Simulation summary

crystal; symmetry; system; method; remark; result; lab value
InGaAl₂N₄; P3m1; +2% isotropic strain within the (112̄0) plane; PBEsol; -; atomic volume 12.2 Å^3/atom; -
Fe₃Co₄Pt; Cmmm; -; PW91; -; magnetization M 1.89 μB/atom; -
Ti6GaSb; P-6m2; at 10 GPa; r2SCAN+rVV10; -; density of states N(E) averaged over approximately E_F ± 0.2 eV 0.880 states/eV per atom; -
Pb₃Sn; P4̄m2; -; r²SCAN; -; "density ρ 7.625 g/cc; mean nearest-neighbour distance 2.956 angstrom; cell length a 4.845 angstrom; unit-cell edge length c 6.866 angstrom; average nearest-neighbor distance at the 4-coordinate Pb site 2.978 angstrom"; -
Hf₃ZrO₈; Amm2; uniaxially strained by +3% along [001], zero transverse strain; HSE06@PBE; -; computed minimum direct band gap 6.513 eV; -
TiSnS₃Se; P3m1; -; optB88-vdW; -; atomic volume 21.9 Å^3/atom; -
ε-titanium(II) hydride; I4/mmm; -; PBEsol; doubtful: it includes the strain energy of another functional's geometry; E_f -0.59 eV per atom; formation enthalpy -144 kJ/mol (the most negative of five values that differ by 15%)
Mg8S7Se; P3m1; -0.5% uniaxial strain along [0001]; PBEsol; -; mean strain normal to the load axis 0.150 %; -
InAlN₂; P3m1; -; HSEsol; -; computed bandgap 1.55 eV; Al0.5In0.5N (alloy, wurtzite, P63mc): optical gap 2.56 eV (film, sputtered on sapphire, degenerate n-type 10^20-10^21 cm-3, Burstein-Moss shifted)
Ru₂Co₅Ge₂Si₂; P3m1; -; MACE-MPA-0 (machine-learned potential); -; wavenumber of the lowest-lying optical phonon at the Brillouin zone centre (negative if imaginary) 60.72 cm^-1; -
FeNi₃B₂; Fmm2; biaxially strained by +1.5% in the (100) plane, cell otherwise fixed; PBE; -; "density of states N(E) averaged over approximately E_F ± 0.2 eV 0.821 states/eV per atom; spin polarization near the Fermi level -30.87 %; largest on-site spin moment 2.037 Bohr magnetons; total energy per atom referenced to zero strain 6.723 meV/atom; direction-averaged in-plane stress σ_ip (positive for tension) 7.744 GPa"; -
Sn₂Ge₂SSe₃; Pm; shear strain of +2.25% between the [001] and [100] directions; PBE; -; computed minimum direct band gap 0.998 eV; -
hexagonal yttrium sesquioxide; P3̄m1; -; GW (G0W0 from PBE); -; computed minimum direct band gap 6.080 eV; Y2O3 (Ia-3): band gap 5.6 eV (approximate value)
InAlSb₂; P3m1; shear strain of +1.8% between the [112̄0] and [0001] directions; HSE06@PBE; -; computed bandgap 1.07 eV; -
indium(II) sulfide; -; 2D sheet, both in-plane lattice constants changed by +1.5%; PBE; -; computed bandgap 1.46 eV; -
Na3VO4; I-42m; +2.4% biaxial strain in the (001) plane; r²SCAN; -; "total energy per atom referenced to zero strain 2.528 meV/atom; direction-averaged in-plane stress σ_ip (positive for tension) 1.087 GPa"; -
BaSrAu₁₀; P6/mmm; uniaxially strained by +1.6% along [0001], zero transverse strain; WC; doubtful: it includes the strain energy of another functional's geometry; total energy per atom referenced to zero strain 0.933 meV/atom; -
Ru₂Cu₅Al₅; R3; -1% isotropic strain within the (0001) plane; PBE; -; perpendicular strain ε_⊥ along the (0001) normal 0.745 %; -
beta-manganese(II) pyrovanadate; -; +1% isotropic strain within the (100) plane; r²SCAN; doubtful; "cell length a 6.328 angstrom; longest Mn bond length in the first coordination shell 2.194 angstrom"; Mn2V2O7 (beta, monoclinic, C2/m): a = 6.713, b = 8.725, c = 4.969 Å (diffraction, on the paper's own axes)
15R-zinc monosulfide; R3m; -; PET-MAD-S 1.6 (machine-learned potential); -; energy relative to the P63mc (form 1) phase -0.94 meV/atom; -
PbZrSe₃; P6₃/mmc; lattice parameters set to BaZrSe₃ values; PBEsol; doubtful; density of states N(E) averaged over approximately E_F ± 0.2 eV 0.262 states/eV per atom; -
niobium diboride; P6/mmm; lattice parameters set to VB₂ values; r2SCAN+rVV10; -; bulk modulus 595 GPa; -
PdNi₃Ge₄; Pm; uniaxial [010] strain of +2%; optB88-vdW; -; density of states N(E) averaged over approximately E_F ± 0.2 eV 0.342 states/eV per atom; -
Co₂Ag₂AlSb; P3m1; -; SevenNet-l3i5 (machine-learned potential); -; wavenumber of the lowest-lying optical phonon at the Brillouin zone centre (negative if imaginary) 75.98 cm^-1; -
PbSnI6; R3; +0.75% shear strain between [1-100] and [0001]; PBE+D3(BJ); -; "total energy per atom referenced to zero strain 0.040 meV/atom; shear stress σ_s 0.042 GPa"; -
h-MgO; P63/mmc; -; r²SCAN; doubtful: it includes the strain energy of another functional's geometry; E_f -2.98 eV per atom; MgO (periclase, Fm-3m): formation enthalpy -143.84 kcal/mol
WMoSe₄; P6̄m2; -; LDA; without LO-TO splitting; ω_max(Γ) 355 cm^-1; -
Zn₃InMnO₆; Cm; -; PBE+U; -; largest on-site spin moment 3.790 Bohr magnetons; -
YSc2Ga3N6; C2; +1% biaxial strain in the (010) plane; PBEsol; -; CBM effective mass 0.46 m_e; -
ZrSi₅N₈; I4̄; -; HSE06@PBE; -; computed bandgap 4.64 eV; -
SrCu₂As₂; P3̄m1; +2.4% isotropic strain within the (0001) plane; r²SCAN; -; "density of states N(E) averaged over approximately E_F ± 0.2 eV 0.718 states/eV per atom; total energy per atom referenced to zero strain 5.054 meV/atom; direction-averaged in-plane stress σ_ip (positive for tension) 1.368 GPa"; -
Nb5C2N3; R-3m; -; PBEsol; -; "density ρ 8.213 g/cc; mean nearest-neighbour distance 2.188 angstrom; cell length a 3.111 angstrom; unit-cell edge length c 38.39 angstrom; average nearest-neighbor distance at the 6-coordinate Nb site 2.206 angstrom"; -